Calculated properties

formula, space group, system, experiment, functional, remark, result
GeCrTe3, -, "sheet, +3.6% biaxial strain in its plane", -, HSE06, "doubtful: the step to a band edge, which was taken from another method's bands, may not hold here", calculated Eg 1.32 eV
Cs2CuAlBr6, P4/mmm, -, -, PET-OMAD-S (machine-learned potential), without LO-TO splitting, ω_max(Γ) 346 1/cm
GeO2, Cc, -1.5% biaxial strain parallel to (001), -, PBE, doubtful, direction-averaged hole mass mh (harmonic mean) 4.787 m_e
MnGeSSe, Pmn21, -, -, rev-vdW-DF2, -, atomic volume 19.8 Å^3/atom
In2Al4PAs5, Cm, -, -, PBEsol, -, direction-averaged hole mass mh (harmonic mean) 0.220 m_e
ordered Mg0.25Zn0.75S, P3m1, -, "Mg0.25Zn0.75S (alloy, P63mc): band gap = 3.95 eV (film, 300 K, optical transmission)", B3LYP, -, calculated Eg 3.89 eV
rhombohedral BiFeO3, R3c, -, "ordered moment = 4.11 μB (rhombohedrally distorted perovskite, single crystal, for Fe)", HSE06, -, calculated minimum direct band gap 3.365 eV; largest on-site spin moment 4.127 Bohr magnetons
ordered GaTe0.5Se0.5, P-6m2, uniaxially strained by -1% along [11-20], -, PET-OMAD-S+D3(BJ) (machine-learned potential), -, atomic volume 25.3 Å^3/atom